1. BeCu3Te4 (P-43m): HSE03+SOC frequency of the lowest Γ-point optical mode (negative values denote imaginary frequencies) 61.64 cm^-1
2. monoclinic SnSc₆GeS₄ (C2/m), uniaxial strain ε = -1% along [010]: DFT (PBEsol) mean density of states in a window of roughly ±0.4 eV centred on EF 0.575 states/eV per atom, energy difference ΔE with respect to the unstrained lattice 0.415 meV/atom, uniaxial stress (+ tensile, − compressive) -0.344 GPa
3. AgZn2InSe4 (Pm): PET-OMat-S (machine-learned potential) (remark: without LO-TO splitting) highest Γ-point phonon frequency 217 cm^-1
4. monoclinic Al₂In₃PSb₄ (C2), +3% (001) biaxial strain: HSE06 hybrid DFT d_max from Sb to its first coordination shell 2.879 Å, out-of-plane strain ε⊥ for the (001) orientation -2.319 %
5. tetragonal AlGa₂YN₄ (I4̄): r2SCAN meta-GGA electron effective mass 0.26 m₀
6. Cu2SiS2Te (Imm2), on the lattice of Cu2GeS2Te: r2SCAN meta-GGA elastic Debye temperature θD 325.5 K
7. monoclinic Zn₂Co₂La₃ (C2/m): DFT (PBEsol) unit-cell parameter a 11.19 Å, b-axis lattice constant 3.764 Å, cell length c 7.820 Å, volumetric mass density 7.156 g/cm3, average distance from each atom to its closest neighbor 2.613 Å, ∠(a, c) of the conventional cell 110.4 deg
8. SnCdSeTe, 2D slab: r2SCAN meta-GGA (remark: doubtful) VBM depth below vacuum 4.87 eV
9. orthorhombic Pb₄SSeTe₂ (Imma), applied [010]–[001] shear of +3%: r2SCAN meta-GGA electron effective mass 0.15 m₀
10. monoclinic C₅H₁₀N₂O₆ (P2₁), under 2 GPa: HSE06+D3(BJ) mean atomic volume 8.1 Å^3/atom [experiment: C5H10N2O6 (P21) at ambient pressure: volume = 9.01 Å³/atom (80 K, diffraction)]
11. monoclinic Ta₆ZrC₇ (C2/m), (001) in-plane biaxial strain of +3%, no out-of-plane cell relaxation: r2SCAN meta-GGA mean density of states in a window of roughly ±0.4 eV centred on EF 0.302 states/eV per atom, energy difference ΔE with respect to the unstrained lattice 45.71 meV/atom, mean in-plane stress σ∥ (positive = tensile) 20.09 GPa
12. monoclinic Na₂Sb₂SeS₃ (C2/m): PET-OMAD-S (machine-learned potential) mean atomic volume 23.2 Å^3/atom
13. TaCoCu2Al4 (P4/mmm): DFT (PBEsol) net magnetic moment μ 0.05 μB per atom
14. orthorhombic SnGe₂SiO₈ (Cmmm), uniaxial strain ε = -0.8% along [010]: DFT (PBEsol) mean atomic volume 9.6 Å^3/atom
15. tetragonal Sn₂Ga₂Y₂N (I4/mmm): DFT-LDA mean density of states in a window of roughly ±0.2 eV centred on EF 0.346 states/eV per atom
16. tetragonal Ga₂CuIr₂FeTi₂ (P4̄m2), P4̄m2 site ordering, fraction of unlike pairs = 67%: r2SCAN meta-GGA net magnetic moment μ 0.15 μB per atom
17. MgCd5Te6 (P3m1): HSE06 hybrid DFT (remark: doubtful: it includes the strain energy of another functional's geometry) formation energy per atom -0.66 eV atom⁻¹
18. monoclinic Ta₅MgO₁₂ (C2): r2SCAN meta-GGA mean radius of the first coordination shell around the tantalum site 1.952 Å
19. monoclinic W₄Nb₂TaNi (C2/m): r2SCAN meta-GGA mean atomic volume 16.1 Å^3/atom
20. monoclinic BiAgCuF₈ (Cm), -2.25% strain along the [100] axis, no transverse cell relaxation: DFT (PBEsol) net magnetic moment μ 0.09 μB per atom
21. triclinic Ti₂CaO₅ (P1̄), cell parameters taken from CaGe₂O₅: r2SCAN0 calculated band gap 5.71 eV
22. BTe (Fmm2): PET-MAD-S 1.6+D3(BJ) (machine-learned potential) mean atomic volume 20.9 Å^3/atom
23. cubic TiCs₂I₆ (Fm3̄m): DD-RSH-CAM calculated band gap 2.90 eV [experiment: optical gap = 1.02 eV (powder, indirect optical onset)]
24. Ba2Pt4GeSb3 (P-4m2), +1.6% biaxial strain in the (110) plane: DFT (PBEsol) mean atomic volume 23.2 Å^3/atom
25. tetragonal Fe₆W₂SiGe₃ (I4mm), +2.4% (001) biaxial strain: r2SCAN meta-GGA (remark: doubtful) energy difference ΔE with respect to the unstrained lattice 17.12 meV/atom
26. tetragonal In₃NaSb₂Te₂ (P4̄m2): B3LYP calculated minimum direct energy gap 1.138 eV
27. tetragonal ZnIrY₂ (P4/mmm): SevenNet-l3i5 (machine-learned potential) frequency of the lowest Γ-point optical mode (negative values denote imaginary frequencies) 84.05 cm^-1
28. orthorhombic BaSi2 (Pnma), +0.75% biaxial strain in the (010) plane: HSE06 hybrid DFT calculated band gap 1.40 eV [experiment: unstrained BaSi2 (orthorhombic, BaSi2 type, Pnma): band gap = 1.3 eV (300 K, indirect; one of two listed values)]
29. Hf2ZrN2 (R3m), at 5 GPa: r2SCAN meta-GGA mean atomic volume 13.7 Å^3/atom
30. rhombohedral Pb₂TlKBr₆ (R3): SCAN mh* (harmonic average over directions) 0.408 m₀
31. monoclinic FeVTa₄ (C2/m): SevenNet-0 (machine-learned potential) (remark: without LO-TO splitting) highest Γ-point phonon frequency 196 cm^-1
32. MgZn4SSe4 (I-4m2), on the lattice of CdZn4SSe4: GW (G0W0@HSE06) calculated band gap 3.07 eV